At the PET-OMAD-S (machine-learned potential) level, tetragonal C3 V1 W4 (space group I4/mcm) (remark: without LO-TO splitting) shows a top optical phonon of 686 cm⁻¹.
At the OFR2 level, tetragonal Au2 Ni5 Sb1 (space group I4/mmm) shows a density of states within about 0.2 eV of the Fermi level of 0.742 states/eV per atom.
According to GAM, cubic Ge1 Sc2 Se4 (space group Fd-3m) has a mean electron mass of 0.74 electron masses.
At the PBEsol level, monoclinic Al1 La2 O6 Sc1 (space group C2/m) shows a bulk modulus of 179 GPa.
At the HSE06 level, rhombohedral As1 Cd1 Ga1 Se1 (space group R3m) shows a calculated band gap of 1.01 eV.
According to SevenNet-0 (machine-learned potential), TiAlO3 (space group Pnma) has a volume of 9.2 Å³ per atom.
According to vdW-DF-cx, MnGaNO (space group Pca21) (remark: not the ground state; doubtful: it includes the strain energy of another functional's geometry) has an energy of formation of -1.04 eV per atom.
At the LDA level, MgAu2SiS2Se2 (space group C2) shows an energy of formation of -0.48 eV per atom.
At the TASK level, tetragonal N6 Sr3 W2 (space group I4/mmm) shows a calculated band gap of 0.00 eV.
At the r2SCAN+D3(BJ) level, trigonal H2 Mg2 O3 (space group P-3m1) shows an energy of formation of -2.19 eV per atom.
According to HSE06, Mg2PN3 (space group Cmc21) (-2.4% biaxial strain in the (100) plane) has a calculated band gap of 5.33 eV. As measured, unstrained Mg2PN3 (Cmc21) has a band gap of 5.3 eV (powder, N K-edge X-ray emission and absorption spectroscopy).
According to HSE06, monoclinic In1 La4 Sb1 Se2 (space group P2/m) has a calculated band gap of 0.00 eV.
At the r2SCAN+rVV10 level, orthorhombic Cu1 Ni1 Y1 (space group Pmma) (-1% (100) biaxial strain) shows a volume of 17.3 Å³ per atom.
According to EAM (force field), trigonal Ag1 Co3 Cu2 (space group P3m1) has a bulk modulus of 140 GPa.
According to LDA, tetragonal Cs2 H5 In1 (space group P4/mmm) has a volume of 19.8 Å³ per atom.
According to SevenNet-l3i5+D3(BJ) (machine-learned potential), monoclinic C24 Cl16 N2 (space group P2_1/c) has a lowest optical phonon at the zone centre (negative if imaginary) of 18.38 cm⁻¹.
According to r2SCAN, monoclinic Al1 Ga2 P3 (space group Cm) (ordered Cm structure with 39% unlike-atom pairs) has an energy of formation of -0.59 eV per atom.
At the TM level, monoclinic Al1 Co2 Cu4 (space group C2/m) shows a net moment of 0.31 μB per atom.
According to r2SCAN, hexagonal Ge1 Ir1 Ni3 Si1 (space group P-6m2) has an energy of formation of -0.27 eV per atom.
According to PBEsol+DMFT, MoCr4Zn (space group F-43m) has a largest lasting moment of a d shell in the paramagnet of 0.090 μB, a largest instantaneous moment of a d shell of 1.952 μB and a mass enhancement of the quasiparticles of 1.231.
At the r2SCAN level, trigonal Al2 In2 N1 P3 (space group P3m1) (at the lattice parameters of Ga2Al2NP3) (remark: doubtful: the result may have an error that comes from the set-up or the analysis) shows a mean distance from the In site to its first shell of neighbours of 2.319 Å.
At the SevenNet-l3i5+D3(BJ) (machine-learned potential) level, NbAs2 (space group C2/m) shows an energy of formation of -0.60 eV per atom.
According to PBEsol, Sr2Fe2O5 (space group Pbcm) (+0.8% uniaxial strain along [010]) has a volume of 12.9 Å³ per atom. Experimentally, unstrained Sr2Fe2O5 (Ima2) has a volume of 13.57 Å³/atom (diffraction).
According to r2SCAN, CoMnNi4 (space group Pm) (on the lattice of CoPtNi4) has a density of states within about 0.2 eV of the Fermi level of 0.884 states/eV per atom, a spin polarisation near the Fermi level of -64.37 % and a largest spin moment on one atom of 3.675 μB.